Calculations on MgAl [P2/m] with PBEsol yield a volume per atom of 19.3 A^3/atom.

With PBEsol, we obtain for MgCdCr₄Se₈ [F4̄3m] a volume per atom of 21.6 A^3/atom.

With PET-OMat-S (machine-learned potential), we obtain for In₂GaP₃ [Imm2] a volume per atom of 24.5 A^3/atom.

Calculations on Ba₂SnPbO₆ [Fm3̄m] with MACE-MPA-0 (machine-learned potential) yield a volume per atom of 15.5 A^3/atom.

Calculations on InAlAsBi [Pmm2] with PET-OMat-S (machine-learned potential) yield a volume per atom of 31.3 A^3/atom.

With PBEsol, we obtain for Cd₄Hg₂SeS₅ [P3m1] a volume per atom of 25.5 A^3/atom.

Calculations on HfVO₄ [P2₁/c] with PET-OMat-S (machine-learned potential) yield a volume per atom of 11.5 A^3/atom.

Calculations on VMn₇CN [P4/mmm] with MACE-MPA-0 (machine-learned potential) yield a volume per atom of 10.9 A^3/atom.

With WC, we obtain for MgSi₂ [R3̄m] a volume per atom of 19.1 A^3/atom.

With PET-OMat-S (machine-learned potential), we obtain for CaMgCo₄O₈ [Amm2] a volume per atom of 9.3 A^3/atom.

With PBE+D4, we obtain for B2 potassium chloride [Pm3̄m] a volume per atom of 27.3 A^3/atom. Experiment gives KCl (Fm-3m) a volume of 31.15 Å³/atom (diffraction).

With PBEsol, we obtain for In₃GaAl₂N₆ [Cm] a volume per atom of 12.9 A^3/atom.

Calculations on Mg3ZnS4 [P-43m] with PBEsol yield a volume per atom of 21.7 A^3/atom.

With MACE-MPA-0 (machine-learned potential), we obtain for rock-salt PbSe [Fm-3m] a volume per atom of 30.2 A^3/atom. Measurements on it find a volume of 28.67 Å³/atom (298 K, diffraction).

Calculations on Rb₂Cu₂Ti₂P₃N [Fmm2] with MACE-MPA-0 (machine-learned potential) yield a volume per atom of 23.3 A^3/atom.

Calculations on BaSrHfZrO₆ [Pmmm] with optB88-vdW yield a volume per atom of 14.6 A^3/atom.